First-principles data

W2ReB2C2 (P63mc) by DFT-r2SCAN -> volume 10 Å³ per atom
potassium metaphosphate (Pnma, no. 62) by DFT-r2SCAN -> volume 16 Å³ per atom; vs expt.: volume = 17.11 Å³/atom (diffraction)
Ag2BaSe2 (Pnma, no. 62) by r²SCAN+rVV10 -> volume 25 Å³ per atom
shandite-type Tl2Pd3S2 by r²SCAN+rVV10 -> volume 20 Å³ per atom